First-principles data

formula  symmetry  case  method  remark  result  measured
Ba2SrCaS4  P2/m  -  DFT (r2SCAN)  -  mean atomic volume 29.1 Å³/atom  -
Ta6W5Mo  Immm  -  SOGGA11  -  mean atomic volume 17.1 Å³/atom  -
Cd3HgS3Se  P4/mmm  -  hybrid DFT (HSE06)  -  calculated bandgap 0.00 eV  -
ordered Ba0.5Ca0.5Pb2  Pnma  under biaxial strain of +3% in the (010) plane  PET-OMat-S (machine-learned potential)  -  strain-induced change in total energy 9.792 meV/atom; avg. in-plane stress (+ = tension) 1.408 GPa  -
aluminum phosphate  Cmcm  -  hybrid DFT (HSE06)  -  calculated Eg (direct) 7.418 eV  -
Sn4Ge10SiC  P1  under biaxial strain of -0.75% in the (001) plane  DFT-PBEsol  -  mean atomic volume 23.5 Å³/atom  -
Li2MgI4  Imma  -  PET-MAD-S 1.6 (machine-learned potential)  -  mean atomic volume 30.3 Å³/atom  -
scheelite lutetium orthovanadate  -  under biaxial strain of +1.6% in the (001) plane  DFT-PBEsol  -  strain-induced change in total energy 4.885 meV/atom; avg. in-plane stress (+ = tension) 4.514 GPa  -
In3Ga4P3Sb4  R3m  at 4 GPa  DFT-PBEsol  -  mean atomic volume 25.6 Å³/atom  -
Sr3SiO  Imma  under biaxial strain of -0.5% in the (100) plane  hybrid DFT (HSE06)  -  mean atomic volume 25.4 Å³/atom  unstrained Sr3SiO (Pnma): volume 25.54 Å³/atom (diffraction)
delafossite copper scandium oxide  R-3m  -  SevenNet-l3i5+D3(BJ) (machine-learned potential)  -  ΔEf -2.38 eV/atom  -
Co6Ga5Ge  Cmmm  AFM stacking of FM (001) layers  OFR2  -  net magnetization 0.00 μB/atom  -
Sc5GaN6  C2/m  -  PET-MAD-S 1.6 (machine-learned potential)  -  mean atomic volume 11.0 Å³/atom  -
K2ZrF4Br2  I4/mmm  -  SevenNet-0 (machine-learned potential)  -  K0 15 GPa  -
Ti4RuRh  P4/mmm  -  DFT-PBEsol  -  electronic DOS in a window of about ±0.2 eV centered on the Fermi energy 0.755 states/eV per atom  -
Zr3Ir2RhIn3  P-62m  -  hybrid DFT (HSE06)  -  electronic DOS in a window of about ±0.2 eV centered on the Fermi energy 0.187 states/eV per atom  -
As5P3  P1  P1 atomic arrangement with 75% mixed pairs  rVV10  -  mean atomic volume 23.1 Å³/atom  -
FeAu12In3  P4/mmm  -  hybrid DFT (HSE06)  -  electronic DOS in a window of about ±0.4 eV centered on the Fermi energy 0.308 states/eV per atom; spin polarization near the Fermi level -14.06 %; largest local spin magnetic moment μ_spin 3.346 Bohr magnetons  -
ScAu6Zn  P4/mmm  -  SevenNet-l3i5 (machine-learned potential)  -  lowest zone-centre optic mode frequency (negative when imaginary) 27.70 cm-1  -
Mg2Y3Al  P-3m1  -  DFT-PBEsol  -  electronic DOS in a window of about ±0.2 eV centered on the Fermi energy 0.988 states/eV per atom; arithmetic mean of the Voigt and Reuss shear moduli 30.75 GPa; VRH-averaged elastic modulus E 77.04 GPa; elastic constant C11 110.7 GPa; elastic constant C12 30.23 GPa; elastic constant C13 16.05 GPa  -
Hf3Pd2Sn3  P-62m  -  PET-MAD-S 1.6 (machine-learned potential)  -  mean atomic volume 20.3 Å³/atom  -
Ga3P2As  Immm  -  DFT (r2SCAN)  -  crystal density 5.486 g/cm^3; ⟨dNN⟩ 2.539 angstrom; lattice constant a 3.628 angstrom; b-axis length 5.204 angstrom; cell length c 11.09 angstrom; average distance from the Ga site to its 6 nearest neighbors 2.596 angstrom  -
chalcopyrite copper gallium sulfide  I-42d  -  hybrid DFT (HSE06)  -  calculated Eg (direct) 2.197 eV; reciprocal of the direction-averaged inverse hole effective mass 0.504 mₑ  band gap 2.33 eV, hole mass 0.69 m_e (single crystal, Hall-effect analysis)
Mg3HfCo8  P3m1  -  MS-B86bl  doubtful: it includes the strain energy of another functional's geometry  ΔEf -0.11 eV/atom  -
CsCl-type cesium bromide  -  under biaxial strain of -2.4% in the (110) plane  evGW0@r²SCAN  -  calculated bandgap 7.34 eV  unstrained CsBr (Pm-3m): band gap 7.3 eV
ZrSc2Pt3Cd3  Amm2  -  DFT-PBEsol  -  ΔEf -0.72 eV/atom  -
sulfur  R-3m  at p = 1.5 GPa  optB88-vdW  -  electronic DOS in a window of about ±0.2 eV centered on the Fermi energy 0.328 states/eV per atom; average Fermi velocity 8.201 10⁵ m/s  -
KAgCdS2  P2/c  -  DFT (LDA)  -  reciprocal of the direction-averaged inverse hole effective mass 0.982 mₑ  -
N-niobium pentoxide  -  under biaxial strain of +3% in the (100) plane  optB86b-vdW  -  electron band mass 0.66 mₑ  unstrained Nb2O5 (phase not stated): electron mass 3 m_e (density-of-states)
RhAl2Cu2  P4/m  -0.5% biaxial strain in the (001) plane  mBEEF  doubtful: it relaxed to a cell whose proportions differ from the given one's by over 8%  calculated bandgap 0.00 eV  -
Cd3Zn3S2Se4  Pm  +1.6% biaxial strain in the (001) plane, other dimensions held  DFT (r2SCAN)  -  calculated Eg (direct) 1.185 eV  -
ScAu4Sn  F-43m  -  SevenNet-0 (machine-learned potential)  without LO-TO splitting  ω_max(Γ) 210 cm-1  -